sodium hexafluorotantalate (NaTaF6) (Fm-3m) (biaxial ε_∥ = +2%, (111) plane) was studied in HSE06, where its mean atomic volume equals 18.8 Å³/atom.

Within GFN1-xTB (tight binding), GeBi2Te4 (R-3m) (biaxial ε_∥ = -1%, (10-10) plane) is found to have a mean atomic volume of 28.0 Å³/atom. When unstrained GeBi2Te4 (R-3m) is measured, the volume is 29.61 Å³/atom (diffraction).

Within r2SCAN, ScZrP2 (R-3m) is found to have a mean atomic volume of 18.6 Å³/atom.

Ga2Al3BAs6 (Cm) was studied in r2SCAN, where its mean atomic volume equals 21.3 Å³/atom.

Within r2SCAN, WPd8 (I4/mmm) is found to have a mean atomic volume of 14.9 Å³/atom.

Within PBEsol, Nb3ZnIn2 (P4/mmm) (at 12 GPa) is found to have a mean atomic volume of 16.6 Å³/atom.

Within HSE06, indium orthoniobate (InNbO4) (P2/c) (biaxial ε_∥ = +2%, (001) plane) is found to have a mean atomic volume of 12.3 Å³/atom. Experiment gives unstrained InNbO4 (P2/c) a volume of 11.96 Å³/atom (diffraction).

Within r2SCAN, hafnium(II) oxide (HfO) (P-62m) (uniaxially strained by -1% along [11-20]) is found to have a mean atomic volume of 12.4 Å³/atom.

In2GeO2 (I4/mmm) was studied in MACE-MPA-0 (machine-learned potential), where its mean atomic volume equals 16.8 Å³/atom.

Within HISS, Fe4As5O13 (P-1) (remark: not the ground state) is found to have a mean atomic volume of 13.6 Å³/atom. In experiments on it, the volume is 13.43 Å³/atom (diffraction).

CoPt4Cu3 (I4/mmm) was studied in PBEsol, where its mean atomic volume equals 13.2 Å³/atom.

ordered Mg0.25Cd0.5Zn0.25Te (P-42m) was studied in GAM, where its mean atomic volume equals 35.9 Å³/atom.

Within TM, WMo5 (P-3m1) is found to have a mean atomic volume of 15.7 Å³/atom.

SiC (P-4m2) was studied in N12, where its mean atomic volume equals 10.0 Å³/atom. In the lab, SiC (R3m) shows a volume of 10.36 Å³/atom (diffraction).

C2H6Cd (P21/c) was studied in PET-OMat-S+D3(BJ) (machine-learned potential), where its mean atomic volume equals 10.2 Å³/atom. As measured, it has a volume of 11.16 Å³/atom (150 K, diffraction).

Within MACE-MPA-0 (machine-learned potential), V2Mn3CoSi2 (R3m) is found to have a mean atomic volume of 11.3 Å³/atom.

Within r2SCAN, Ge4Si5C3 (Pm) is found to have a mean atomic volume of 16.1 Å³/atom.

LiVTe2 (P3m1) was studied in PBEsol, where its mean atomic volume equals 21.1 Å³/atom.

MgScAl6 (P4/mmm) was studied in SOGGA11, where its mean atomic volume equals 18.4 Å³/atom.

Within SevenNet-l3i5 (machine-learned potential), Cu2Al5 (R-3m) (biaxial ε_∥ = -1.6%, (0001) plane) is found to have a mean atomic volume of 14.5 Å³/atom.

Ir8Cu (I4/mmm) was studied in PBEsol, where its mean atomic volume equals 13.9 Å³/atom.

Within r2SCAN, FePd3 (Pmmn) (ferromagnetic alignment) is found to have a mean atomic volume of 14.4 Å³/atom.

ordered Hf0.5Ti0.5Zr2Si2 (P4/m) (biaxial ε_∥ = +2%, (001) plane) was studied in r²SCAN+SOC, where its mean atomic volume equals 18.5 Å³/atom.

Within MACE-MPA-0 (machine-learned potential), V5Al4 (I4/mmm) (biaxial ε_∥ = -0.5%, (110) plane) is found to have a mean atomic volume of 14.1 Å³/atom.

Within PET-OMat-S (machine-learned potential), Sc4NiPt2Co (R-3m) is found to have a mean atomic volume of 16.9 Å³/atom.

Within r2SCAN, Hf5Ga2C3 (R-3m) (biaxial ε_∥ = -1.6%, (10-10) plane) is found to have a mean atomic volume of 15.1 Å³/atom.

CdGePAs (I212121) was studied in r2SCAN, where its mean atomic volume equals 23.8 Å³/atom.

Within optB88-vdW, AgIn2AsS2 (I-4m2) is found to have a mean atomic volume of 27.1 Å³/atom.

Within rev-vdW-DF2, H2MnO2 (C2/m) (biaxial ε_∥ = -2%, (001) plane) is found to have a mean atomic volume of 8.6 Å³/atom. Experimentally, unstrained H2MnO2 (P-3m1) has a volume of 8.20 Å³/atom (300 K, diffraction).

KNaCdSnS4 (I-4) was studied in PET-OMat-S (machine-learned potential), where its mean atomic volume equals 28.1 Å³/atom.

SrNbF6 (Fm-3m) (uniaxially strained by -3.6% along [110]) was studied in MS2, where its mean atomic volume equals 21.2 Å³/atom.

Within vdW-DF, Ga5As2Sb3 (R3m) (+0.75% biaxial strain in the (0001) plane) is found to have a mean atomic volume of 30.0 Å³/atom.